Computed values

Task: estimate the r2SCAN+U result for monoclinic CsCoHP<sub>3</sub>O<sub>10</sub> (No. 5).
Answer: calculated band gap 1.62 eV

Task: estimate the DFT-HSE06 result for triclinic Au<sub>3</sub>BiSb (No. 2).
Answer: calculated band gap 0.00 eV

Q: What does DFT-HSE06 give for rhombohedral Sr<sub>2</sub>YbPaO<sub>6</sub> (No. 166)?
A: The calculated band gap is 4.67 eV.

In the lab, Bi7O5F11 (C2) shows a band gap of 4.05 eV (UV-vis diffuse reflectance).
Task: estimate the GW (G0W0 from r2SCAN) result for monoclinic Bi<sub>7</sub>O<sub>5</sub>F<sub>11</sub> (No. 5).
Answer: calculated band gap 6.03 eV

Task: estimate the DFT-HSE06 result for orthorhombic NiPt<sub>5</sub> (No. 65).
Answer: calculated band gap 0.00 eV

Q: What does DFT-r2SCAN give for orthorhombic CrRh<sub>2</sub>Pt<sub>3</sub> (No. 70)?
A: The calculated band gap is 0.00 eV.

Task: estimate the DFT-HSE06 result for Gd2PbAt2 (P-3m1).
Answer: calculated band gap 0.33 eV

Q: What does DFT-HSE06 give for Sr4Cu2WMoO12 (P4/m)?
A: The calculated band gap is 3.13 eV.

Q: What does DFT-HSE06 give for monoclinic C<sub>12</sub>H<sub>16</sub>O<sub>2</sub> (No. 14)?
A: The calculated band gap is 5.06 eV.

Task: estimate the DFT-HSE06 result for monoclinic Ga<sub>2</sub>TiF<sub>8</sub> (No. 12).
Answer: calculated band gap 3.18 eV

Q: What does DFT-HSE06 give for trigonal FrV(SO<sub>4</sub>)<sub>2</sub> (No. 147)?
A: The calculated band gap is 3.22 eV.

Task: estimate the DFT-r2SCAN result for orthorhombic SrMg<sub>2</sub>Rh (No. 63).
Answer: calculated band gap 0.00 eV

Q: What does DFT-HSE06 give for triclinic C<sub>16</sub>H<sub>20</sub>Cl<sub>2</sub>NiO<sub>10</sub> (No. 2)?
A: The calculated band gap is 4.35 eV.

Q: What does DFT-HSE06 give for cubic strontium subnitride (No. 227)?
A: The calculated band gap is 0.00 eV.

Task: estimate the r2SCAN+rVV10 result for monoclinic RhH<sub>2</sub>F<sub>6</sub> (No. 15).
Answer: calculated band gap 0.78 eV

Task: estimate the DFT-HSE06 result for monoclinic silver phosphate (No. 15).
Answer: calculated band gap 1.77 eV

Q: What does DFT-HSE06 give for tetragonal LaIrPdSi<sub>2</sub> (No. 119)?
A: The calculated band gap is 0.00 eV.

Q: What does DFT-HSE06 give for orthorhombic Tl<sub>2</sub>Ag<sub>2</sub>TiSe<sub>4</sub> (No. 21)?
A: The calculated band gap is 1.92 eV.

Q: What does DFT-HSE06 give for triclinic Mn<sub>3</sub>Fe<sub>2</sub>Cr(PO<sub>4</sub>)<sub>6</sub> (No. 1)?
A: The calculated band gap is 1.15 eV.

Q: What does GW (G0W0 from r2SCAN) give for cubic Rb<sub>2</sub>KGaF<sub>6</sub>?
A: The calculated band gap is 10.89 eV.

Task: estimate the DFT-HSE06 result for Ca6As3P (P21/c).
Answer: calculated band gap 1.73 eV

Task: estimate the DFT-r2SCAN result for orthorhombic Zr<sub>3</sub>Zn<sub>5</sub> (No. 63).
Answer: calculated band gap 0.00 eV

Task: estimate the DFT-HSE06 result for orthorhombic cesium tetrabromocadmate (No. 62).
Answer: calculated band gap 4.51 eV

Q: What does DFT-HSE06 give for cubic MgInF<sub>3</sub> (No. 221)?
A: The calculated band gap is 3.70 eV.